PBEsol predicts that RuCo₂NiSi₈ [P4/mmm] (under 4 GPa) has a cell length a of 5.319 angstrom, a length of lattice vector c of 5.475 angstrom, a crystal density of 5.386 g/cm^3, a mean distance to the closest neighbouring atom of 2.302 angstrom, a minimum first-shell distance around Co of 2.290 angstrom and a longest Co bond length in the first coordination shell of 2.290 angstrom. PBE+D3(BJ) gives TiSSe [P3m1] (at the lattice parameters of ZrSSe) (remark: without LO-TO splitting) a highest-frequency Γ mode without LO–TO splitting of 291 1/cm. rVV10 predicts that In₂NP [P-6m2] has a mean atomic volume of 25.4 Å^3/atom. PBEsol predicts that SnSi₂Ge₃ [Imm2] has a mean atomic volume of 23.4 Å^3/atom. PBEsol predicts that Cs₂PbSnI₆ [P4/m] ((001) in-plane biaxial strain of -3%) has a cell length a of 8.303 angstrom, a length of lattice vector c of 6.411 angstrom, a crystal density of 5.084 g/cm^3, a mean distance to the closest neighbouring atom of 3.230 angstrom, a minimum first-shell distance around Cs of 3.804 angstrom and a longest Cs bond length in the first coordination shell of 4.152 angstrom. HSE06@PBE gives BaSrHfZrO₆ [P2/m] (under 6 GPa) a computed energy band gap of 5.23 eV. MACE-MPA-0 (machine-learned potential) gives Ga₂Al₃BN₆ [P3m1] a stiffness matrix element C11 of 202.7 GPa, a stiffness matrix element C12 of 263.8 GPa, a stiffness matrix element C13 of 87.81 GPa, a stiffness matrix element C33 of 417.6 GPa and a stiffness matrix element C44 of 76.22 GPa. MACE-MPA-0 (machine-learned potential) predicts that hexagonal Laves phase HfAl₂ ((0001) in-plane biaxial strain of +3%) has a total energy per atom referenced to zero strain of 25.40 meV per atom and an average in-plane stress (tensile positive) of 7.279 GPa. WC predicts that C15 CaAl₂ [Fd-3m] ((001) in-plane biaxial strain of +3%) has an electronic DOS in a window of about ±0.2 eV centered on the Fermi energy of 0.465 states/eV per atom. PBE+D3(BJ) gives Ga4Te2SeS [P3m1] a stiffness matrix element C33 of 33.84 GPa, a stiffness matrix element C44 of 9.97 GPa and a VRH Poisson's ratio of 0.255. PET-OMAD-S+D3(BJ) (machine-learned potential) gives AlB₅N₅P [P3m1] a mean atomic volume of 9.2 Å^3/atom. PBEsol gives AuAgHg₂ [Pmm2] a crystal density of 15.61 g/cm^3, a mean distance to the closest neighbouring atom of 2.934 angstrom, a cell length a of 3.069 angstrom, a b-axis lattice constant of 4.748 angstrom, a length of lattice vector c of 5.156 angstrom and a mean Hg-site bond distance (CN = 12) of 2.991 angstrom. PBEsol predicts that CrGaF₅ [Immm] ((010) in-plane biaxial strain of +3%) has an electronic DOS in a window of about ±0.2 eV centered on the Fermi energy of 0.192 states/eV per atom, a spin polarization near the Fermi level of 100 %, a highest spin moment of any atom of 3.682 μB and an average in-plane stress (tensile positive) of 7.573 GPa. EAM (force field) gives PdPt [P4/mmm] (on the lattice of NiPt) (remark: without LO-TO splitting) a highest-frequency Γ mode without LO–TO splitting of 259 1/cm. PBE gives Hf₄VCN₄ [R3m] an E_f of -1.44 eV per atom. Experiment gives Zr3O (R-3c) a volume of 17.83 Å³/atom (diffraction). PBE gives Zr₃O [R-3c] a mean atomic volume of 18.1 Å^3/atom. PET-MAD-S 1.6 (machine-learned potential) predicts that TlNaSn2I6 [P4/mmm] has an E_f of -0.74 eV per atom. PBEsol predicts that HfCr₂N₃ [I4/mmm] has a magnetic moment per atom of 0.88 μB/atom. optB88-vdW predicts that Sr2HfZrO6 [Fm-3m] has a computed energy band gap of 3.61 eV. PBEsol gives SnSi₇Ge₈ [Pm] ((100) in-plane biaxial strain of +1%) a computed energy band gap of 0.18 eV. MACE-MPA-0 (machine-learned potential) gives CaGa₂C₂ [P2/m] a mean atomic volume of 15.2 Å^3/atom. PBEsol predicts that Sb₃GaP₄ [Cm] has a mean atomic volume of 21.3 Å^3/atom. LDA predicts that SrCaTiSnO₆ [I-4] ((100) in-plane biaxial strain of -1%) (remark: doubtful) has a directionally averaged hole effective mass (harmonic mean) of 2.063 m_0. When unstrained SbSI (phase not stated) is measured, the smallest direct gap is 2.03 eV (thermoabsorption). HSE06@PBE predicts that SbSI [P21/m] (-1% uniaxial strain along [100]) has a computed lowest direct band-gap energy E_dir of 2.081 eV. PBEsol predicts that LiScTe₄ [P2₁/c] has a mean atomic volume of 28.0 Å^3/atom. As measured, Al (Fm-3m) has a volume of 16.60 Å³/atom (diffraction). PBE predicts that hcp Al [P63/mmc] has a mean atomic volume of 16.6 Å^3/atom. PET-MAD-S 1.6 (machine-learned potential) gives Zn₃S₂Se [P3m1] ((0001) in-plane biaxial strain of -3%) a total energy per atom referenced to zero strain of 17.54 meV per atom and an average in-plane stress (tensile positive) of -4.713 GPa. As measured, unstrained SnO2 (P42/mnm) has a = 4.72, c = 3.18 Å (powder, room-temperature XRD) and a density of 6.99 g/cm³. PBE gives rutile SnO2 [P42/mnm] (-2% biaxial strain in the (001) plane) a cell length a of 4.736 angstrom, a length of lattice vector c of 3.290 angstrom, a crystal density of 6.783 g/cm^3, a mean distance to the closest neighbouring atom of 2.054 angstrom, a minimum first-shell distance around Sn of 2.054 angstrom and a longest Sn bond length in the first coordination shell of 2.093 angstrom. PET-OMat-S (machine-learned potential) gives Ni₄TiAl₃ [Im-3m] (at the lattice parameters of Ni₄Al₃Sn) a longitudinal sound speed in the polycrystalline material of 5.788 km s⁻¹, a transverse wave speed cT in a polycrystalline solid of 3.001 km s⁻¹ and a Debye temperature from elastic wave velocities of 425.4 K. HSE06 predicts that Cu₂InScO₄ [P-31m] has a computed lowest direct band-gap energy E_dir of 2.527 eV. MACE-MPA-0 (machine-learned potential) predicts that KNaO [F-43m] has a mean atomic volume of 19.1 Å^3/atom. PBEsol gives GeSi₂O₆ [C222] an electron effective mass m* of 0.54 m_0.